Calculated properties

Experimentally, FeAsS (P21/c) has a band gap of 0.78 eV. iron arsenic sulfide (#14) was studied in WC, where its theoretical minimum direct band gap equals 0.903 eV.
Al2GaScN4 (#6) was studied in GW (G₀W₀@PBEsol), where its theoretical minimum direct band gap equals 4.456 eV.
Within GGA-PBEsol, Sn2LaLiO6 (#121) is found to have a theoretical minimum direct band gap of 2.174 eV.
Within HSE06@PBE, an atomically thin sheet of germanium selenide (in-plane εxx = εyy = +3%) is found to have a theoretical minimum direct band gap of 1.801 eV.
Measurements on unstrained ZnS (zincblende, F-43m) find a band gap of 3.54 eV (300 K, direct). zinc-blende ZnS (#216) (biaxially strained by +1.5% in the (001) plane) was studied in GW (G₀W₀@PBE), where its theoretical minimum direct band gap equals 3.018 eV.
Al6GaNAs6 (#44) was studied in LAK, where its theoretical minimum direct band gap equals 1.659 eV.
Experiment gives GaP (wurtzite, P63mc) a band gap of 2.13 eV (nanostructure, 4 K). Within GW (G₀W₀@PBE), GaP (P63mc) (on the lattice of GaAs) is found to have a theoretical minimum direct band gap of 1.557 eV.
GaAlN2 (Pm) was studied in GGA-PBEsol, where its theoretical minimum direct band gap equals 2.329 eV.
Hf2BiKO6 (#123) was studied in GGA-PBE, where its theoretical minimum direct band gap equals 2.755 eV.
An atomically thin sheet of tin selenide was studied in HSE06, where its theoretical minimum direct band gap equals 1.192 eV.
Within HSE03, InCu2ScO4 (#164) is found to have a theoretical minimum direct band gap of 3.051 eV.
Within GGA-PBE, Ga2AlP3O12 (#5) (+3% axial strain in the [010] direction) is found to have a theoretical minimum direct band gap of 4.693 eV.
Within HSE06, Ga3InP4 (#160) is found to have a theoretical minimum direct band gap of 1.972 eV.
SnTiSr2O6 (#123) was studied in HSE06, where its theoretical minimum direct band gap equals 3.676 eV.
In experiments on unstrained AlAs (F-43m), the smallest direct gap is 2.9 eV (300 K). Within PBE0@PBE, zinc-blende AlAs (F-43m) (+2.4% uniaxial strain along [001], other dimensions held) is found to have a theoretical minimum direct band gap of 2.944 eV.
Within GGA-PBEsol, GaB2N2P (#156) (at a pressure of 10 GPa) is found to have a theoretical minimum direct band gap of 1.368 eV.
Within HSE06@PBE, SnSi2O6 (#21) (at a pressure of 4 GPa) is found to have a theoretical minimum direct band gap of 5.134 eV.
Within r2SCAN+rVV10, AlB7N8 (#42) is found to have a theoretical minimum direct band gap of 4.312 eV.
Within GGA-PBEsol, Li7AgO4 (#10) is found to have a theoretical minimum direct band gap of 2.525 eV.
Within GGA-PBE, Li3Te4TaO12 (#1) is found to have a theoretical minimum direct band gap of 3.181 eV.
An atomically thin sheet of PtHfSe4 was studied in r²SCAN, where its theoretical minimum direct band gap equals 0.914 eV.
Within GGA-PBEsol, GeSiN2O (#8) (-3% axial strain in the [100] direction) is found to have a theoretical minimum direct band gap of 3.434 eV.
GeSi2O6 (#5) was studied in GW (G₀W₀@PBEsol), where its theoretical minimum direct band gap equals 8.023 eV.
Within HSE06@PBE, Sb2Te3 (Pnma) (+2.4% uniaxial strain along [001]) is found to have a theoretical minimum direct band gap of 0.801 eV.
In3Ga2PAs4 (Imm2) (+6.75% shear strain between [001] and [010]) was studied in GGA-PBE (remark: doubtful: the gap is so narrow that the bands may be crossed or inverted), where its theoretical minimum direct band gap equals 0.083 eV.
magnesium metastannate (#155) was studied in HSE06@PBE, where its theoretical minimum direct band gap equals 3.862 eV.
When ZrTiO4 (alloy, Pbcn) is measured, the band gap is 3.65 eV (diffuse reflectance at room temperature). Within r²SCAN, zirconium titanate (#31) is found to have a theoretical minimum direct band gap of 3.901 eV.
Within B3LYP, WMoSSe3 (#156) (+1.5% axial strain in the [0001] direction) is found to have a theoretical minimum direct band gap of 1.812 eV.
Experiment gives SiC (cubic, F-43m) a smallest direct gap of 6.0 eV (300 K). Within LDA, 4H-silicon carbide (#186) is found to have a theoretical minimum direct band gap of 3.291 eV.
An atomically thin sheet of Ga4TeSeS2 was studied in r2SCAN+D3(BJ), where its theoretical minimum direct band gap equals 1.923 eV.
AlGaIn2N4 (#8) was studied in r2SCAN+D3(BJ), where its theoretical minimum direct band gap equals 1.131 eV.
Mo4SSe7 (#8) (at a pressure of 3 GPa) was studied in r2SCAN+rVV10, where its theoretical minimum direct band gap equals 1.308 eV.